SnNi23Co8 (P4/mmm) was studied in r2SCAN (remark: the magnetic order is undecided), where its maximum on-site magnetic moment equals 2.08 μB, its saturation magnetisation μ_0M_s equals 1.04 T, its absolute value of the spin polarization at E_F equals 76 % and its energy advantage of parallel spin alignment over the best alternative arrangement equals 56 meV per magnetic atom.
Within r²SCAN+rVV10, h-MgO (P63/mmc) is found to have a density of 3.06 g cm⁻³ and an E_coh per atom of 5.28 eV per atom. When MgO (Fm-3m) is measured, the cohesive energy is 1000 kJ/mol (not a direct heat of vaporisation). When MgO (periclase, Fm-3m) is measured, the density is 3.58 g/cm³ (298 K).
Within the study of adsorption in BEEF-vdW (on RPBE's structures), the AlB2-type TiB2 (10-10) surface (slab: large) is found to have a BEEF-vdW ensemble standard deviation of the CO adsorption energy of 0.18 eV.
Within learned potential, on a structure that it relaxed and DFT didn't, the BiIn (001) surface (P4/nmm) is found to have a ΔE_O* (MLFF energy and relaxation, not DFT-relaxed) of 0.80 eV.
Within r²SCAN+rVV10, the (221) surface of B2 IrAl (Pm-3m) is found to have a work function of 4.88 eV.
AgIn31Sn16S16 (P2) was studied in HSE06, where its computed bandgap equals 0.41 eV.
Within HSE06, Ga15WGe4Sb8Te4 (Cm) is found to have a computed bandgap of 0.37 eV.
Within PBE0, TbMg4O10B3 (Cm) is found to have an enthalpy of formation of -2.86 eV per atom.
Within r²SCAN+rVV10, the Al2Fe3Ge (010) surface (C2/m) is found to have a work function of 4.69 eV.
ordered Bi2Te2.5S0.5 (C2/m) was studied in r²SCAN+rVV10, where its mean atomic volume equals 33.5 Å³/atom.
Within r2SCAN, HfPt2Zn (Pmmn) is found to have a computed bandgap of 0.00 eV.
the Al3Co4Ge (11-20) surface (R-3m) was studied in r2SCAN, where its E_ads(C) from r2SCAN equals 2.274 eV, its CH3 adsorption energy (r2SCAN) equals 0.66 eV and its difference in adsorption energy (C minus CH3) at the r2SCAN level equals 1.61 eV.
Within HSE06, MnAg18N6Se5O18 (P1) is found to have a computed bandgap of 0.65 eV.
Within r2SCAN, GaCu2Sc6 (Immm) is found to have a mean atomic volume of 20.3 Å³/atom.
ZrMgO3 (I4/mcm) was studied in HSE06, where its computed bandgap equals 3.59 eV.
Within r2SCAN, the Zr3N2 (01-12) surface (R-3c) (remark: on (01−12), O next to Zr, H to N) is found to have a r2SCAN final-state (FS) energy of H2O split into neighbouring adsorbates of -1.23 eV.
Pd3PrO4 (Pm-3n) was studied in r2SCAN (remark: 4f moments left out), where its magnetic moment equals 0.00 μ_B/atom.
AgTe5 (Cmcm) was studied in r²SCAN+rVV10, where its K_0 equals 52 GPa.
WTi3C4 (R-3m) was studied in PBEsol, where its density equals 7.83 g cm⁻³, its E_compound − E_competing phases equals 56 meV atom⁻¹ and its electronic density of states at the Fermi level N(E_F) equals 0.26 per eV per atom.
CaZr2Ir2 (I4/mmm) was studied in r2SCAN, where its enthalpy of formation equals -0.61 eV per atom.
InRuY2 (P4/mmm) was studied in r2SCAN, where its mean atomic volume equals 23.2 Å³/atom.
Within r2SCAN, the GaFe8 (10-11) surface (R-3) (remark: on (10−11), with the saddle 0.16 eV below the gas) is found to have an E_a(H2(g) dissociative adsorption, r2SCAN) of 0 eV.
WFe2O6 (P4_2/mnm) was studied in r2SCAN, where its mean atomic volume equals 10.6 Å³/atom. Experiment gives WFe2O6 (Pbcn) a volume of 10.59 Å³/atom (diffraction).
Zr8CdY7N16 (P-1) was studied in r2SCAN, where its rigidity modulus equals 147 GPa and its Young's modulus (Y) equals 358 GPa.